First-principles data

[GW (G0W0@r2SCAN)] Li2Cu2TiS4 [I-42m]: calculated Eg^dir = 2.981 eV
[DD-RSH-CAM] NaScO2 [P6_3/mmc]: calculated Eg^dir = 7.903 eV
[B1WC] Sr2CdI6 [P-31m], at p = 1.5 GPa: calculated Eg^dir = 3.200 eV
[hybrid DFT (HSE06)] ordered Mg0.6Zn0.4Te [I-4m2], under uniaxial strain of +1.5% in the [001] direction: calculated Eg^dir = 2.610 eV
[N12-SX] Mg2Cd2SeTe3 [Amm2]: calculated Eg^dir = 2.117 eV
[GLLB-SC] ordered CaS0.5Te0.5 [R3m]: calculated Eg^dir = 4.691 eV
[HISS] Sn5SSe3Te [I4mm], cell parameters taken from Pb5SSe3Te: calculated Eg^dir = 0.552 eV
[DFT (r2SCAN)] MgZn2SSe2 [I-4m2], +3% biaxial strain parallel to (100), zero out-of-plane strain: calculated Eg^dir = 2.141 eV
[hybrid DFT (HSE06)] kesterite Cu2ZnSnS4, uniaxially strained by -4.5% along [001], zero transverse strain: calculated Eg^dir = 1.364 eV
[GW (G0W0@r2SCAN)] Sc2GaAlN4 [P2/m], under uniaxial strain of +2% in the [100] direction (remark: doubtful: the result may have an error that comes from the set-up or the analysis): calculated Eg^dir = 2.474 eV
[DFT (PBEsol)] Ba2AuO2Cl [R-3m], +2% biaxial strain parallel to (11-20): calculated Eg^dir = 2.256 eV
[PBEsol+SOC] ZnHfN2 [P3m1], at 10 GPa: calculated Eg^dir = 2.718 eV
[DFT (PBEsol)] AgBiF4 [P4/mmm]: calculated Eg^dir = 1.917 eV
[CAM-B3LYP] CsCa2TaO5 [Immm], cell parameters taken from RbCa2TaO5: calculated Eg^dir = 8.114 eV
[LC-ωPBE] PbS2 [Pnnm]: calculated Eg^dir = 6.099 eV
[DFT (LDA)] CaZn3O4 [R-3m]: calculated Eg^dir = 1.656 eV
[hybrid DFT (HSE06)] Ti2Pt2GeSn [R3m]: calculated Eg^dir = 1.765 eV
[DFT (LDA)] Ga3AlP2As2 [R3m]: calculated Eg^dir = 1.082 eV
[PBEsol+D3] MgInAlTe4 [I-4], +1% uniaxial strain along [100]: calculated Eg^dir = 1.234 eV
[hybrid DFT (HSE06)] NaBiHf2O6 [Imm2], under uniaxial strain of +2% in the [001] direction: calculated Eg^dir = 4.773 eV, strain energy per atom = 2.508 meV per atom, uniaxial tensile stress (negative in compression) = 3.089 GPa
[DSH] Lu2CrO6 [I-42m], [110]–[001] shear strain: +1.5%: calculated Eg^dir = 5.109 eV
[DD-RSH-CAM] Sr3Lu2Ag2O5Se2 [I4/mmm]: calculated Eg^dir = 2.860 eV
[hybrid DFT (HSE06)] B3P2Sb [P3m1], +1% biaxial strain parallel to (0001), zero out-of-plane strain: calculated Eg^dir = 2.248 eV, strain energy per atom = 3.078 meV per atom, average in-plane stress (tensile positive) = 3.664 GPa
[GW (G0W0@r2SCAN)] Cs3TlF4 [R3m], +2% biaxial strain in the (0001) plane: calculated Eg^dir = 7.324 eV
[r2SCAN+D4] GaSe [Pnnm]: calculated Eg^dir = 2.081 eV [measured: GaSe (phase not stated): smallest direct gap 2.02 eV (single crystal, 298 K)]
[HISS] BiInSe2 [R3m], cell parameters taken from YInSe2: calculated Eg^dir = 0.599 eV
[DD-RSH-CAM] K2H2S [C2/c]: calculated Eg^dir = 6.386 eV
[r2SCANh] YAl2GaN4 [Pmm2]: calculated Eg^dir = 3.615 eV
[PBE0] In2SSe2 [Cc]: calculated Eg^dir = 2.600 eV
[evGW@r2SCAN] BaSbO3 [R-3], -2.25% biaxial strain in the (11-20) plane, other dimensions held: calculated Eg^dir = 3.210 eV [measured: unstrained BaSbO3 (breathing-distorted cubic perovskite, Fm-3m): smallest direct gap 2.54 eV (powder, 300 K, diffuse reflectance spectroscopy)]
[sX-LDA] ordered SnS1.75Se0.25 [R3m]: calculated Eg^dir = 1.434 eV
[HSE06+D3(BJ)] CaAs2S4 [R-3m]: calculated Eg^dir = 1.737 eV, hole effective mass (harmonic mean over directions) = 0.971 m_0